We ran LDA on a (100)-oriented surface of YSc₅N₆ (C2/m, #12) (4.8 Å thick) and found that its surface energy is 3.46 J/m2.
We ran HSE06@PBE on a (100)-oriented surface of Ga₂AlPAs₂ (I4̄m2, #119) (5.9 Å thick) and found that its ionization energy is 5.61 eV.
When As on the Si site (As(Si)) (site 4 of 9) in GeSi₉C₄ (Cm, #8) (sublattice concentration 1/18) is calculated with PET-OMat-S (machine-learned potential), the substitution energy is 0.67 eV.
When RbTiPBr₂ (P6̄m2, #187) is calculated with PBEsol, the lowest optical phonon at the zone centre (negative if imaginary) is 67.48 cm⁻¹.
We ran PBE+D3(BJ) on a sheet of ZrTe2 (P-3m1) (4 layers) and found that its mean distance to the nearest neighbour is 2.883 Å, its height between the outermost atoms is 23.31 Å and its mean spacing of the layers is 6.548 Å.
We ran PET-MAD-S 1.6+D3(BJ) (machine-learned potential) on cadmium chloride (CdCl₂) (R3̄m, #166) and found that its volume is 24.7 Å³/atom. Experimentally, it has a volume of 24.94 Å³/atom (diffraction).
We ran PET-OMat-S (machine-learned potential) on TiVSi₂ (Immm, #71) and found that its shear modulus (Hill average) is 39.39 GPa, its Young's modulus (Hill average) is 108.6 GPa, its Poisson's ratio (Hill average) is 0.379, its longitudinal speed of sound in a polycrystal is 6.582 km/s, its transverse speed of sound in a polycrystal is 2.910 km/s and its elastic Debye temperature is 407.4 K.
When Li₃NbTeS₃ (R3m, #160) is calculated with PBEsol, the volume is 28.8 Å³/atom.
We ran r²SCAN+SOC on a (112̄0)-oriented surface of TaNbC₂ (R3̄m, #166) (4.7 Å thick) and found that its work function is 4.08 eV.
We ran PBE on a (100)-oriented surface of CoAuGe₂ (Pmn2₁, #31) (3.6 Å thick) and found that its work function is 4.46 eV.
We ran PBE+D3 on a sheet of Sn2GeSe6 (C2/m) (2 layers) and found that its ionization energy is 5.78 eV.
When Mo₃Ni₂ (C2/m, #12) is calculated with PET-OMat-S (machine-learned potential), the volume is 13.7 Å³/atom.